Computed values

Within SCAN, chalcopyrite CuAlSe2 is found to have a volume per atom of 21.4 Å³/atom. Experimentally, it has a volume of 21.54 Å³/atom (diffraction). Within SevenNet-0 (machine-learned potential), Mg2SnSi2O8 (C2/m) is found to have a volume per atom of 10.5 Å³/atom. Within PBEsol, VWMoMn (P4_2/mmc) (uniaxial strain ε = +1% along [001]) is found to have a volume per atom of 13.7 Å³/atom. hcp In was studied in PBEsol (remark: doubtful), where its volume per atom equals 25.8 Å³/atom. As measured, In (I4/mmm) has a volume of 26.02 Å³/atom (diffraction). Within r2SCAN, EuSe2 (Immm) is found to have a volume per atom of 27.5 Å³/atom. Within HSE06, Cd2SSe (C2/m) is found to have a volume per atom of 21.6 Å³/atom. Within r2SCAN, Zn2AlPN4 (I-4) is found to have a volume per atom of 10.4 Å³/atom. Within r²SCANh, LaCoH6 (R-3m) is found to have a volume per atom of 8.4 Å³/atom. Within PBEsol, RuNiAl2 (P4/mmm) (+2% (100) biaxial strain) is found to have a volume per atom of 12.8 Å³/atom. MgGeF6 (P-31c) was studied in r2SCAN, where its volume per atom equals 11.2 Å³/atom. Within r2SCAN, CsNa2As (Pmmn) is found to have a volume per atom of 33.9 Å³/atom. Within PBEsol, ZrNi2Si2 (I4/mmm) is found to have a volume per atom of 13.4 Å³/atom. Experiment gives it a volume of 13.61 Å³/atom (diffraction).